First-principles data

Q: What does DFT (PBEsol) give for ordered Na0.5Li0.5S (C2/m) (remark: doubtful)?
A: The harmonic average of the effective mass of holes over crystal directions is 1.278 mₑ.

Q: What does DFT (PBE) give for Al3InGaP3As2 (Pm)?
A: The harmonic average of the effective mass of holes over crystal directions is 0.298 mₑ.

Q: What does DFT (PBE) give for Sc3In2GaN6 (C2/m) (remark: doubtful)?
A: The harmonic average of the effective mass of holes over crystal directions is 0.423 mₑ.

Task: estimate the PW91 result for Pb2SO5 (C2/m).
Answer: harmonic average of the effective mass of holes over crystal directions 2.124 mₑ

Q: What does PW91 give for NaTaO3 (R-3) (remark: doubtful)?
A: The harmonic average of the effective mass of holes over crystal directions is 2.461 mₑ.

Q: What does r2SCAN+D3(BJ)-ATM give for a two-dimensional structure of CdTeMoO6 (P-42_1m) (N = 2 layers)?
A: The harmonic average of the effective mass of holes over crystal directions is 3.890 mₑ.

Q: What does DFT (PBEsol) give for Cd2Mg7ZnTe10 (Pm)?
A: The harmonic average of the effective mass of holes over crystal directions is 0.347 mₑ and the energy of mixing ΔE_mix (reference states: CdZn4Te5 and CdMg4Te5, both in space group R3m) is 5.205 meV/atom.

Task: estimate the vdW-DF-cx result for a two-dimensional structure of Bi2Sb2SeTe5 (Pm) (1-layer slab).
Answer: harmonic average of the effective mass of holes over crystal directions 0.249 mₑ

Q: What does PW91 give for Al2CS (R3m)?
A: The harmonic average of the effective mass of holes over crystal directions is 0.489 mₑ.

Task: estimate the DFT (PBEsol) result for AgBiO2 (Pmc2_1) (remark: doubtful).
Answer: harmonic average of the effective mass of holes over crystal directions 0.789 mₑ

Q: What does DFT-LDA give for 2H-SnS2 (P-3m1)?
A: The harmonic average of the effective mass of holes over crystal directions is 0.619 mₑ.

Q: What does r2SCAN+D3(BJ) give for a sheet of CaH2O2 (P-3m1) (3 layers)?
A: The harmonic average of the effective mass of holes over crystal directions is 1.276 mₑ.

Q: What does DFT (PBEsol) give for Lu4MgHgS8 (F-43m)?
A: The harmonic average of the effective mass of holes over crystal directions is 0.426 mₑ and the energy of mixing ΔE_mix (reference states: Lu2HgS4 and Lu2MgS4, both in space group Fd-3m) is 0.570 meV/atom.

Q: What does vdW-DF-cx give for a two-dimensional structure of ordered GeTe0.5Se0.5 (Pmc2_1) (N = 4 layers) (remark: doubtful: the gap is so narrow that the bands may be inverted)?
A: The harmonic average of the effective mass of holes over crystal directions is 0.234 mₑ.

In the lab, InP (F-43m) shows a hole mass of 0.64 m_e.
Task: estimate the GLLB-SC result for zinc-blende indium monophosphide.
Answer: harmonic average of the effective mass of holes over crystal directions 0.180 mₑ

Task: estimate the PBEsol+D3 result for Ge3Sn2SiN8 (Pm) (remark: doubtful).
Answer: harmonic average of the effective mass of holes over crystal directions 1.828 mₑ

Q: What does DFT (PBE) give for a two-dimensional structure of Al2InGaSe4 (remark: doubtful)?
A: The harmonic average of the effective mass of holes over crystal directions is 8.010 mₑ.

Task: estimate the DFT (PBEsol) result for Ga2Al2P3Cl3 (C2).
Answer: harmonic average of the effective mass of holes over crystal directions 0.545 mₑ, GH 29.77 GPa, Young's modulus (Voigt–Reuss–Hill average) 77.03 GPa, Poisson's ratio νH in the Hill approximation 0.294 and isotropic aggregate VP 5.576 km/s

Q: What does DFT (PBE) give for In3Al2P4Sb (Cm)?
A: The harmonic average of the effective mass of holes over crystal directions is 0.323 mₑ.

In the lab, H2NiO2 (P-3m1) shows an ordered moment of 2 μB (beta, brucite type, powder, for Ni, neutron diffraction).
Q: What does r2SCAN+rVV10 give for β-H2NiO2?
A: The harmonic average of the effective mass of holes over crystal directions is 1.261 mₑ and the largest local magnetic moment (spin contribution) is 1.686 Bohr magnetons.

Q: What does GFN1-xTB (tight binding) give for SnGe2Si21 (Cm)?
A: The harmonic average of the effective mass of holes over crystal directions is 0.340 mₑ, the GH is 42.16 GPa, the Young's modulus (Voigt–Reuss–Hill average) is 108.0 GPa, the highest zone-center phonon frequency of the computed cell is 451.7 cm⁻¹ and the energy of mixing ΔE_mix (reference states: SnSi7 and GeSi7, both in space group Cm) is -14.55 meV/atom.

Task: estimate the DFT (PBEsol) result for ordered Hg0.5Zn0.5S (R3m).
Answer: harmonic average of the effective mass of holes over crystal directions 0.146 mₑ

Q: What does DFT (r2SCAN) give for MgZn4S4Se (R3m)?
A: The harmonic average of the effective mass of holes over crystal directions is 0.457 mₑ.

Q: What does rev-vdW-DF2 give for Ca12N4As3P (Pm)?
A: The harmonic average of the effective mass of holes over crystal directions is 0.302 mₑ.